Calculated properties

- Heusler Co2FeGe (Fm-3m): r2SCAN enthalpy of formation -0.2 eV atom⁻¹ [experiment: formation enthalpy -46.39 kJ/mol (powder, 298 K, high-temperature direct synthesis calorimetry)]
- O3Rb2Sn2 (#59): PBE density 4.40 g/cm^3, formation energy with respect to competing phases -67 meV per atom, crystal binding energy relative to isolated atoms 3.88 eV atom⁻¹
- NaYS2 (R-3m): HSE06 calculated minimum direct band gap 4.15 eV
- Cl3FeOZn (#115), transition: Néel: r2SCAN+U+rVV10 fit to orders, mean field molecular-field Néel point (fit to ordered spin states) 537 K
- LuNaO2 (#166): HSE06 calculated E_g 5.6 eV
- BNa3O5Si (#8): a learned potential, which relaxed it where DFT didn't MLFF-relaxed volume 12.74 Å³/atom, MLFF formation energy at the MLFF-optimized geometry -2.532 eV atom⁻¹, ΔE_hull from MLFF-only structural relaxation 93 meV per atom
- LiBa2Ag3S4 (P-4m2): r2SCAN+rVV10 magnetic moment per atom 0.0 μB per atom
- potassium lutetium tetrafluoride (#31): r2SCAN volume per atom 14 Å³/atom
- Al2Ge2La (#164): the RPA on formation and cohesion (on PBEsol's orbitals) E_f (RPA) -0.53 eV atom⁻¹
- C2CaN2Pt (#63): PBE volume per atom 18 Å³/atom
- titanium tetrafluoride (#98): r2SCAN enthalpy of formation -3.5 eV atom⁻¹ [experiment: TiF4 (amorphous): formation enthalpy -1649 kJ/mol]
- Ge2PtTb (#71): PBE volume per atom 20 Å³/atom [experiment: volume 19.14 Å³/atom (diffraction)]
- Al5MoTi4 (#12): r2SCAN enthalpy of formation -0.4 eV atom⁻¹
- beryllium telluride (#129): HSE06 calculated E_g 2.7 eV [experiment: BeTe (F-43m): band gap 2.8 eV (indirect)]
- cesium nitrite (#4): r2SCAN+rVV10 magnetic moment per atom 0.0 μB per atom
- Ca2Fe3La3O12 (#1): r2SCAN enthalpy of formation -2.8 eV atom⁻¹
- Cr2H7K (#38): r2SCAN magnetic moment per atom 0.0 μB per atom
- F6HgNa2 (#225): r2SCAN density 4.60 g/cm^3, crystal binding energy relative to isolated atoms 2.65 eV atom⁻¹
- Co2O5P (#74): r2SCAN+U maximum local magnetic moment 2.98 μ_B, net magnetization 0.13 T
- strontium metatantalate (#15), no spin: PBE volume per atom 14 Å³/atom [experiment: SrTa2O6 (Pnma): volume 13.12 Å³/atom (diffraction)]
- Fr2ThCdPo4 (C2): r2SCAN+rVV10 enthalpy of formation -0.9 eV atom⁻¹
- Cl6CoPdRb2 (#164): r2SCAN+U+rVV10 calculated E_g 1.0 eV
- BeB3 (P-43m), no spin: PBE compression modulus 208 GPa
- AsNa2Tl (#225): r2SCAN compression modulus 32 GPa